{"formula": "cadmium copper gallium oxide (Cd4CuGaO6)", "sg": "P2/m", "case": "external pressure of 1.5 GPa", "xc": "GGA-PBEsol", "density of states within about 0.4 eV of the Fermi level [states/eV per atom]": 0.153}
{"formula": "ordered PtGe0.125Si0.875", "sg": "Pm", "case": "under biaxial strain of +2.4% in the (001) plane", "xc": "LAK", "density of states within about 0.4 eV of the Fermi level [states/eV per atom]": 0.253}
{"formula": "lithium titanium oxide (Li3Ti8O16)", "sg": "P-4m2", "xc": "GGA-PBEsol", "density of states within about 0.4 eV of the Fermi level [states/eV per atom]": 0.287}
{"formula": "ordered Hf0.25Ti0.75Si", "sg": "P2_1/m", "case": "-1.5% axial strain in the [100] direction", "xc": "LAK", "density of states within about 0.4 eV of the Fermi level [states/eV per atom]": 0.333}
{"formula": "BrNV", "sg": "P-3m1", "case": "lattice fixed to that of TaNBr", "xc": "GGA-PBE", "density of states within about 0.4 eV of the Fermi level [states/eV per atom]": 0.687, "spin polarisation near the Fermi level [%]": 58.61, "largest spin moment on one atom [μB]": 1.152}
{"formula": "ordered PdNiGe0.5Si0.5", "sg": "P-6", "case": "+1.8% [0001]/[1-100] shear strain", "xc": "GGA-PBE", "density of states within about 0.4 eV of the Fermi level [states/eV per atom]": 0.287, "energy relative to the unstrained cell [meV/atom]": 1.190, "shear stress [GPa]": 1.593}
{"formula": "CSiSnTa", "sg": "P3m1", "xc": "r²SCAN", "density of states within about 0.4 eV of the Fermi level [states/eV per atom]": 0.518}
{"formula": "Co6ZrSiGe5", "sg": "P6mm", "case": "at 10 GPa", "xc": "GGA-PBE", "density of states within about 0.4 eV of the Fermi level [states/eV per atom]": 0.674}
{"formula": "InB7P8", "sg": "Pmm2", "case": "at 1.5 GPa", "xc": "DFT-LDA", "density of states within about 0.4 eV of the Fermi level [states/eV per atom]": 0.083}
{"formula": "niobium tungsten tin selenide (Nb2WSnSe8)", "sg": "Imm2", "xc": "DFT-LDA", "remark": "doubtful", "density of states within about 0.4 eV of the Fermi level [states/eV per atom]": 0.586}
{"formula": "Sb4Ga3AlN8", "sg": "P3m1", "xc": "GGA-PBEsol", "density of states within about 0.4 eV of the Fermi level [states/eV per atom]": 0.249}
{"formula": "AlB3N4", "sg": "P-6m2", "case": "external pressure of 8 GPa", "xc": "r²SCAN", "density of states within about 0.4 eV of the Fermi level [states/eV per atom]": 0.160}
{"formula": "zirconium titanium nitride (ZrTi6N7)", "sg": "C2/m", "case": "under biaxial strain of -0.8% in the (001) plane", "xc": "vdW-DF-cx", "density of states within about 0.4 eV of the Fermi level [states/eV per atom]": 0.410}
{"formula": "LuCo6Ge6", "sg": "P6/mmm", "xc": "GGA-PBE", "density of states within about 0.4 eV of the Fermi level [states/eV per atom]": 0.713}
{"formula": "B4Ge", "sg": "R-3m", "xc": "r²SCAN", "density of states within about 0.4 eV of the Fermi level [states/eV per atom]": 0.045}
{"formula": "NbRu3O8", "sg": "R-3", "case": "-2.4% uniaxial strain along [1-100]", "xc": "GGA-PBEsol", "density of states within about 0.4 eV of the Fermi level [states/eV per atom]": 0.661}
{"formula": "C7Mo2Si5", "sg": "R3m", "case": "under biaxial strain of +3% in the (0001) plane, other dimensions fixed", "xc": "LAK", "density of states within about 0.4 eV of the Fermi level [states/eV per atom]": 0.252}
{"formula": "NiAs-type chromium antimonide", "sg": "P6_3/mmc", "case": "FM", "xc": "SCAN", "density of states within about 0.4 eV of the Fermi level [states/eV per atom]": 0.427, "spin polarisation near the Fermi level [%]": 50.22, "largest spin moment on one atom [μB]": 3.163, "observed": "CrSb (B8_1 (NiAs type), P63/mmc): ordered moment = 2.7 μB (for Cr, given as 2S, below Neel point, neutron diffraction)"}
{"formula": "niobium molybdenum selenide (NbMo3Se8)", "sg": "Pmm2", "xc": "DFT-LDA", "density of states within about 0.4 eV of the Fermi level [states/eV per atom]": 0.277}
{"formula": "ThCr2Si2-type BaCo2As2", "sg": "I4/mmm", "case": "no spin", "xc": "GGA-PBEsol", "remark": "doubtful", "density of states within about 0.4 eV of the Fermi level [states/eV per atom]": 0.863}
{"formula": "MnFe2Ni9", "sg": "P-3m1", "case": "+3% biaxial strain in the (0001) plane", "xc": "GGA-PBEsol", "density of states within about 0.4 eV of the Fermi level [states/eV per atom]": 0.856, "spin polarisation near the Fermi level [%]": -39.53, "largest spin moment on one atom [μB]": 3.279, "energy relative to the unstrained cell [meV/atom]": 24.76, "mean in-plane stress, positive in tension [GPa]": 11.49}
{"formula": "CGe7Pb2Si6", "sg": "P3m1", "case": "external pressure of 0.5 GPa", "xc": "r²SCAN", "density of states within about 0.4 eV of the Fermi level [states/eV per atom]": 0.162}
{"formula": "nickel silver tin antimonide (NiAg11Sn3Sb)", "sg": "Pm", "case": "under biaxial strain of -2% in the (100) plane", "xc": "GGA-PBEsol", "density of states within about 0.4 eV of the Fermi level [states/eV per atom]": 0.317, "energy relative to the unstrained cell [meV/atom]": 4.790, "mean in-plane stress, positive in tension [GPa]": -2.210}
{"formula": "Ba2FeNbO6", "sg": "P4/mmm", "case": "P4/mmm order with 33% unlike pairs", "xc": "GGA-PBEsol", "remark": "not the ground state", "density of states within about 0.4 eV of the Fermi level [states/eV per atom]": 0.230, "spin polarisation near the Fermi level [%]": -36.63, "largest spin moment on one atom [μB]": 3.311}
{"formula": "β-Fe2O5P", "sg": "I4_1/amd", "xc": "GGA-PBEsol", "density of states within about 0.4 eV of the Fermi level [states/eV per atom]": 0.526, "largest spin moment on one atom [μB]": 3.543, "observed": "Fe2O5P (Pnma): ordered moment = 4.22 μB (for Fe, the larger of two iron sites, at 12.1 K)"}
{"formula": "InAg3O2", "sg": "Cmme", "case": "at 8 GPa", "xc": "r²SCAN", "density of states within about 0.4 eV of the Fermi level [states/eV per atom]": 0.167}
{"formula": "lithium iron nitride (Li3FeN2)", "sg": "Ibam", "case": "external pressure of 4 GPa", "xc": "GGA-PBEsol", "density of states within about 0.4 eV of the Fermi level [states/eV per atom]": 0.397, "spin polarisation near the Fermi level [%]": -22.08, "largest spin moment on one atom [μB]": 0.393}
{"formula": "hafnium niobium nitride (Hf3Nb5N8)", "sg": "Fmm2", "case": "under biaxial strain of -3% in the (001) plane", "xc": "GGA-PBE", "remark": "doubtful: the average over energy may be far from the value at the Fermi level itself, and can even change the other way", "density of states within about 0.4 eV of the Fermi level [states/eV per atom]": 0.324}
{"formula": "As2BiMg6Sb", "sg": "Aem2", "xc": "GGA-PBEsol", "density of states within about 0.4 eV of the Fermi level [states/eV per atom]": 0.040}
{"formula": "ordered NbS0.5Se1.5", "sg": "P-6m2", "xc": "DFT-LDA", "remark": "doubtful", "density of states within about 0.4 eV of the Fermi level [states/eV per atom]": 0.720}
{"formula": "SnSi7C4Ge4", "sg": "P3m1", "case": "at 10 GPa", "xc": "GGA-PBEsol", "remark": "doubtful: the cells may differ in a second way, such as a distortion that only some of them made, so their differences needn't come from the stated change", "density of states within about 0.4 eV of the Fermi level [states/eV per atom]": 0.283}
{"formula": "Co-Ag compound CoAg", "sg": "Amm2", "xc": "GGA-PBE", "density of states within about 0.4 eV of the Fermi level [states/eV per atom]": 1.057, "spin polarisation near the Fermi level [%]": -70.43, "largest spin moment on one atom [μB]": 1.792}